Computed values

Compound & Symmetry & System & Theory & Remark & Average volume per atom [A^3/atom] & experiment \\
\hline
RbSrCaO6I & R3 & P = 5 GPa & HSE06 & - & 15.1 & - \\
Ca2Rh3As & R-3m & +0.5% biaxial strain in the (0001) plane & PET-OMAD-S (machine-learned potential) & - & 17.2 & - \\
In3Al2N5 & R3m & - & PBEsol & - & 13.4 & - \\
AlB2P2As & Imm2 & at 2.5 GPa & N12 & - & 14.3 & - \\
ZnBi2TiO6 & R3 & - & SevenNet-0 (machine-learned potential) & - & 13.2 & - \\
Co2AsPO8 & P-1 & - & PET-OMAD-S+D3(BJ) (machine-learned potential) & - & 9.9 & - \\
Li2BaMg2Ge2 & R-3m & - & PBEsol & - & 22.3 & volume = 22.88 Å³/atom (298 K, diffraction) \\
MgAu2ZnAl & P3m1 & - & LAK & - & 18.7 & - \\
gamma′-NbCo3 & - & - & PET-OMat-S (machine-learned potential) & - & 12.1 & - \\
CoSc3N & Pm-3m & - & SCAN & doubtful & 16.6 & - \\
Ag2Cu & P6_3/mmc & - & HSE06 & - & 16.0 & - \\
orthorhombic cesium lead tribromide & - & - & r²SCAN & - & 38.5 & volume = 39.83 Å³/atom (diffraction) \\
PbSiGe2 & Pmm2 & - & GAM & - & 28.2 & - \\
Pt3Ni2Au & P4/mmm & - & AM05 & - & 13.8 & - \\
Pd3AgCu2 & P-3m1 & - & HSE06 & - & 14.5 & - \\
CsRbCu4V2S8 & Pm & - & LC-ωPBE & - & 23.6 & - \\
Sr2IrCd & Cm & (001)-plane biaxial strain: +1.5% & r²SCAN & - & 36.4 & - \\
platinum ditelluride (PtTe2) & P-3m1 & - & WC & - & 24.8 & volume = 24.43 Å³/atom (diffraction) \\
Y6Cr2InN3 & C2/m & - & MACE-MPA-0 (machine-learned potential) & not the ground state & 20.3 & - \\
AgHS & Aem2 & - & LDA & - & 16.7 & - \\
InGaAs2 & P3m1 & - & PBEsol & - & 25.4 & - \\
In4Si3GeO14 & P1 & - & MACE-MPA-0+D3(BJ) (machine-learned potential) & - & 12.4 & - \\
clausthalite (lead(II) selenide) & - & - & r2SCAN+SOC & - & 29.3 & volume = 28.67 Å³/atom (298 K, diffraction) \\
Al3NPAs & Imm2 & P = 10 GPa & LDA & - & 15.4 & - \\